DFT results

Q: What does r2SCAN meta-GGA give for CuNbO3 [C2/m]?
A: The mean atomic volume is 13.8 A^3/atom.
Experiment gives CuNbO3 (C2/m) a volume of 13.54 Å³/atom (diffraction).

Q: What does HSE06 hybrid DFT give for HfZrS6 (hafnium zirconium sulfide) [Pm]?
A: The theoretical E_gap is 1.91 eV.

Task: estimate the r2SCAN meta-GGA result for Sc4Ni2Hg5 intermetallic [P2/m].
Answer: magnetic moment per atom 0.00 μB per atom

Q: What does HSE06 hybrid DFT give for NiSnF4 (nickel tin fluoride) [C2/c]?
A: The mean atomic volume is 13.5 A^3/atom.